Calculated properties

## Mn3Co4Ge (space group P4/mmm)
SOGGA results
V/N: 11.2 Å³/atom

## SrMnAlIn2 (space group P4/mmm)
hybrid DFT (HSE06) results
remark: not the ground state; doubtful
DOS near EF (about ±0.2 eV): 0.181 states/eV per atom

## H4CrO2I2 (space group Pmna), at a pressure of 2.5 GPa
PBEsol+DMFT results
largest persistent d-electron local moment in the paramagnet: 3.940 μB
maximum instantaneous local moment of a d shell: 3.993 μB

## Ba2Ca2Zn2AsPBi2 (space group Cm)
hybrid DFT (HSE06) results
calculated minimum direct band gap: 0.842 eV

## Sr2IrPtO6 (space group P-3m1)
DFT (PBEsol) results
V/N: 13.8 Å³/atom

## Ni4Co4Si3Ge (space group Pm)
DFT (r2SCAN) results
calculated band gap: 0.00 eV

## BaRu2SbP (space group I4mm), at the lattice parameters of BaRu2AsP
r²SCAN-L results
DOS near EF (about ±0.2 eV): 0.404 states/eV per atom

## Mn4CoPtNi4 (space group P4/m), under biaxial strain of +2% in the (001) plane
CHGNet 0.3.0 (machine-learned potential) results
remark: not the ground state
V/N: 12.4 Å³/atom

## Ba4In (space group I4/m)
DFT (PBEsol) results
V/N: 49.2 Å³/atom

## C9H7P3 (space group P-1)
PBE0 results
calculated minimum direct band gap: 2.351 eV

## PoPBr (space group P3m1)
r²SCAN+rVV10 results
formation energy per atom: -0.15 eV/atom

## RhZn7 (space group Fm-3m)
SG4 results
V/N: 13.6 Å³/atom

## Al4B2N2As3P (space group P1)
DFT (r2SCAN) results
optical absorption threshold at 10 per micron: 2.799 eV
spectral reflectance at 589 nm: 28.76 %
index of refraction n for 589 nm light: 3.309
extinction coefficient at 589 nm: 0.106
index of refraction n for 193 nm light: 2.240
extinction coefficient at 193 nm: 2.655

## Cu2B2S3Se (space group P1)
DFT (r2SCAN) results
electron effective mass: 0.43 m_e

## Sr6Ca6SnSi5 (space group P-6), under biaxial strain of -1.5% in the (0001) plane
DFT (PBEsol) results
V/N: 29.5 Å³/atom

## Cu2CoCl4 (space group I-42m)
HSE03 results
largest on-site spin moment: 2.631 μB

## Mg2LaSmCu4 (space group P-6m2), +0.5% [0001] uniaxial strain
DFT (PBEsol) results
magnetization M: 0.76 Bohr magnetons per atom

## CdZn5S6 (space group R3), +4.5% [11-20] uniaxial strain, lateral dimensions fixed
DFT (PBEsol) results
mh* (harmonic average over directions): 0.409 m_e
strain energy: 13.70 meV atom⁻¹
uniaxial normal stress (compression negative): 4.945 GPa

## Zn3Ga2Se6 (space group R3), under biaxial strain of +2% in the (10-10) plane
DFT (r2SCAN) results
c-axis length: 19.74 angstrom
density ρ: 4.968 g cm⁻³
⟨dNN⟩: 2.419 angstrom
shortest center-to-vertex distance in the Ga coordination polyhedron: 2.426 angstrom
maximum first-shell Ga–neighbour separation r_max: 2.471 angstrom
ε⊥ (normal to the (10-10) plane): -1.241 %

## CuAlTe2 (space group I-42d)
B3LYP results
calculated band gap: 2.51 eV
lab value: band gap 2.06 eV

## V2CrMn (space group P4/mmm)
DFT (r2SCAN) results
calculated band gap: 0.00 eV

## silicon phosphide (SiP) (space group P-3m1)
HSE06+D3(BJ) results
calculated band gap: 0.78 eV
lab value: SiP (Cmc21): band gap 1.71 eV

## Ba2HfTaO6 (space group P4/mmm), +1% biaxial strain in the (110) plane
DFT (r2SCAN) results
cell parameter a: 5.852 angstrom
c-axis length: 4.171 angstrom
density ρ: 8.489 g cm⁻³
⟨dNN⟩: 2.228 angstrom
shortest center-to-vertex distance in the O coordination polyhedron: 2.020 angstrom
maximum first-shell O–neighbour separation r_max: 2.114 angstrom

## GeH3Cl (space group Cmc21), -2% biaxial strain in the (001) plane
HSE06+BSE results
binding energy E_bind of the lowest momentum-direct exciton: 1.454 eV
lowest bright exciton energy: 4.793 eV
index of refraction n at a wavelength of 589 nm accounting for electron-hole attraction: 1.807